{"compound": "C3Nb3Zr", "space_group": "R3m, #160", "method": "DFT (PBEsol)", "atomic volume [Å³ per atom]": 12.7}
{"compound": "Sc2AsTe", "space_group": "R3m", "method": "SCAN+rVV10", "atomic volume [Å³ per atom]": 22.8}
{"compound": "Sr2CdPbTe4", "space_group": "P2/m", "method": "HISS+SOC", "computed electronic band gap [eV]": 1.62}
{"compound": "AlAsGaN", "space_group": "P3m1, #156", "method": "DFT (PBEsol)", "DOS near E_F (about ±0.2 eV) [states/eV per atom]": 0.081}
{"compound": "Al4PtRh3", "space_group": "Pmmm, #47", "system": "at 3 GPa", "method": "r2SCAN meta-GGA", "longest center-to-vertex distance in the Al coordination polyhedron [Å]": 3.177, "dilatation ΔV/V [%]": -1.373}
{"compound": "InRu3Zr2", "space_group": "P4/mmm, #123", "method": "HSE06 hybrid DFT", "heat of formation [eV/atom]": -0.69}
{"compound": "C15 Laves phase BaPd2", "space_group": "Fd-3m, #227", "method": "HSE06 hybrid DFT", "DOS near E_F (about ±0.2 eV) [states/eV per atom]": 0.278}
{"compound": "LaTe2", "space_group": "C2/m", "method": "r2SCAN meta-GGA", "computed smallest valence-to-conduction band gap at the same k-point [eV]": 1.185}
{"compound": "Ta2WMo2", "space_group": "I4mm", "method": "r2SCAN meta-GGA", "ρλ along the c-axis [10⁻¹⁶ Ω m²]": 10.62}
{"compound": "rhombohedral KNbO3", "space_group": "R3m", "system": "+2% biaxial strain in the (11-20) plane", "method": "HSE12s", "computed electronic band gap [eV]": 3.95}
{"compound": "ordered BeS0.5Se0.5", "space_group": "P-4m2, #115", "system": "-0.8% [110] uniaxial strain", "method": "r2SCAN meta-GGA", "atomic volume [Å³ per atom]": 15.8}
{"compound": "WMn2Pt", "space_group": "P4/mmm", "system": "-0.8% uniaxial strain along [110]", "method": "PET-OMat-S (machine-learned potential)", "total energy per atom referenced to zero strain [meV/atom]": 0.133, "uniaxial stress (tension positive) [GPa]": -0.253}
{"compound": "La4GeP", "space_group": "P4/mmm", "method": "DFT (PBEsol)", "remark": "without LO-TO splitting", "highest Γ-point phonon frequency [cm-1]": 249}
{"compound": "ordered Ba0.5Sr0.5AgP", "space_group": "P-3m1, #164", "system": "-3.6% (0001) biaxial strain", "method": "HSE06 hybrid DFT", "computed electronic band gap [eV]": 0.23}
{"compound": "Lu4Se3S3", "space_group": "Pmc21", "method": "HSE06 hybrid DFT", "computed electronic band gap [eV]": 1.43}
{"compound": "MoSi2", "space_group": "P4/mmm, #123", "experimental value": "MoSi2 (I4/mmm): volume = 13.42 Å³/atom (diffraction)", "method": "r²SCAN+SOC", "atomic volume [Å³ per atom]": 16.3}
{"compound": "BiCdCl6In", "space_group": "P312, #149", "method": "HSE06 hybrid DFT", "computed electronic band gap [eV]": 4.05}
{"compound": "Al4Co5Ge", "space_group": "P4/mmm, #123", "system": "+0.5% [001] uniaxial strain", "method": "PBEsol+DMFT", "largest lasting magnetic moment of any d shell in the paramagnetic regime [μB]": 0.298, "max. instantaneous d moment [μB]": 1.345, "quasiparticle mass enhancement": 1.499}
{"compound": "Y2Ir2Ga", "space_group": "Immm", "method": "DFT-LDA", "DOS near E_F (about ±0.2 eV) [states/eV per atom]": 0.562}
{"compound": "Cd2Pb4SnTe7", "space_group": "R3m, #160", "method": "r2SCAN meta-GGA", "heat of formation [eV/atom]": -0.44}
{"compound": "Ag4SbSn", "space_group": "P4/mmm, #123", "method": "DFT-LDA", "remark": "doubtful", "DOS near E_F (about ±0.2 eV) [states/eV per atom]": 0.313}
{"compound": "TaCo3", "space_group": "Fmmm", "method": "PET-OMat-S (machine-learned potential)", "ω_max(Γ) of the simulation cell [cm-1]": 234.0}
{"compound": "NbV6", "space_group": "R-3, #148", "method": "DFT (PBEsol)", "C33 [GPa]": 245.2, "C44 [GPa]": 54.26, "VRH Poisson's ratio": 0.402, "isotropic aggregate V_P [km s⁻¹]": 5.941, "shear sound speed (polycrystalline) [km s⁻¹]": 2.410, "Debye temperature (elastic) [K]": 340.1}
{"compound": "CaSnTe2", "space_group": "P4/mmm, #123", "method": "revTPSS", "atomic volume [Å³ per atom]": 32.1}
{"compound": "CaZnHf2O6", "space_group": "Imm2", "method": "r2SCAN meta-GGA", "atomic volume [Å³ per atom]": 12.2}
{"compound": "K2AgOBr", "space_group": "P4/mmm", "method": "GAM", "lowest optical-branch frequency at the BZ center (negative for an imaginary mode) [cm-1]": 45.30, "average ε_∞": 3.398, "zero-frequency electronic refractive index (directional average)": 1.843, "refractive index difference n_e − n_o": 0.232}
{"compound": "AuCl2HRb4", "space_group": "P2/m, #10", "method": "DFT (PBEsol)", "K_0 [GPa]": 14}
{"compound": "chalcopyrite Sb2SiZn", "system": "+1% (100) biaxial strain", "method": "PBEsol+D3(BJ)", "computed smallest valence-to-conduction band gap at the same k-point [eV]": 0.449}
{"compound": "FeGaInMn", "space_group": "Pmmm, #47", "method": "LAK", "remark": "doubtful: it includes the strain energy of another functional's geometry", "heat of formation [eV/atom]": 0.10}
{"compound": "Cu4PdSc", "space_group": "F-43m, #216", "method": "SCAN+rVV10", "atomic volume [Å³ per atom]": 13.1}
{"compound": "ordered In0.2Ga0.8Bi", "space_group": "I-4m2, #119", "method": "HISS", "atomic volume [Å³ per atom]": 32.5}
{"compound": "Li2O", "space_group": "P4_2/mnm, #136", "system": "+1.5% strain along [100], no Poisson relaxation", "experimental value": "unstrained Li2O (Fm-3m): band gap = 8.0 eV (single crystal)", "method": "DFT (PBEsol)", "computed electronic band gap [eV]": 3.42}